* CClAs [I4mm]: rVV10 (remark: doubtful) hole mass (harmonic mean over directions) 1.215 m_e
* purple plague (gold dialuminide) [Fm-3m], -2% axial strain in the [110] direction: MACE-MPA-0 (machine-learned potential) volume 18.4 Å³ per atom [measured: unstrained AuAl2 (Fm-3m): volume 18.00 Å³/atom (diffraction)]
* strontium platinum aluminum germanide (SrPt₂AlGe) [P4/nmm]: r2SCAN+SOC computed band gap 0.00 eV
* InAl2NSb2 [Cm]: MS-PBEl (remark: doubtful: it includes the strain energy of another functional's geometry) energy of formation -0.19 eV per atom
* ZrHf₄Co intermetallic [P4/mmm], uniaxial [001] strain of +2.4%, laterally clamped: HSE06 density of states within about 0.2 eV of the Fermi level 0.813 states/eV per atom
* MgZnPb intermetallic [P6₃/mmc]: HSE06 lowest optical phonon at the zone centre (negative if imaginary) 22.07 cm⁻¹
* uranium cadmium oxide (UCdO₄) [R-3m]: HSE06 mean electron mass 3.07 electron masses
* NbCoSi [P-62m]: PBEsol energy of formation -0.62 eV per atom
* Sc₃SbTe₂ [C2/m], C2/m-ordered: r2SCAN energy of formation -1.26 eV per atom
* C4H5ClN2O4 [P21/c], at 6 GPa: r2SCAN+rVV10 (remark: doubtful) hole mass (harmonic mean over directions) 4.551 m_e
* MnFe intermetallic [Pmma]: mBEEF density of states within about 0.2 eV of the Fermi level 1.149 states/eV per atom, mean Fermi velocity 3.102 10⁵ m/s
* CuGaSeTe [R3m]: LDA volume 23.9 Å³ per atom
* barium iridium platinum selenide (Ba₂IrPtSe₆) [Fm-3m]: HSE06 (remark: doubtful: it includes the strain energy of another functional's geometry) energy of formation -0.69 eV per atom
* ordered Hf₀.₅Zr₀.₂₅Ti₀.₂₅O₂ [P-42m], +0.5% (001) biaxial strain: PBEsol volume 10.7 Å³ per atom
* Pt7Ni3 [C2/m], spins ferromagnetic: BEEF-vdW density of states within about 0.4 eV of the Fermi level 1.433 states/eV per atom, spin polarisation near the Fermi level -32.84 %, largest spin moment on one atom 0.726 μB
* ordered Mg₀.₂₅Cd₀.₅Zn₀.₂₅Te [P-42m]: HSEsol computed band gap 2.00 eV
* YVNO [P4/mmm]: PET-OMat-S (machine-learned potential) shear modulus (Hill average) 95.32 GPa, Young's modulus (Hill average) 239.1 GPa, highest zone-centre vibration of the computed cell 514.4 cm⁻¹, Poisson's ratio (Hill average) 0.254, longitudinal speed of sound in a polycrystal 7.273 km/s, transverse speed of sound in a polycrystal 4.175 km/s
* Zn₇Se₆Te [R3m]: HSE06 computed band gap 1.43 eV
* potassium sodium lanthanum fluoride (K₂NaLaF₆) [I4/m]: SCAN computed band gap 6.86 eV
* Cs₂SiH₆ [Fm-3m], +2% axial strain in the [001] direction: r2SCAN computed band gap 2.77 eV
* niobium gallium oxide (NbGaO₂) [R-3m]: SG4 density of states within about 0.2 eV of the Fermi level 0.354 states/eV per atom, mean Fermi velocity 5.553 10⁵ m/s
* HfCo₂Ga intermetallic [P4₂/mmc]: PBEsol volume 13.3 Å³ per atom
* Ta2NbSiC4 [P3m1]: r2SCAN+rVV10 (remark: doubtful: it includes the strain energy of another functional's geometry) energy of formation -0.07 eV per atom
* CrIr3 [P63/mmc], +0.75% uniaxial strain along [0001]: r2SCAN density of states within about 0.2 eV of the Fermi level 0.681 states/eV per atom, spin polarisation near the Fermi level 37.93 %, largest spin moment on one atom 2.030 μB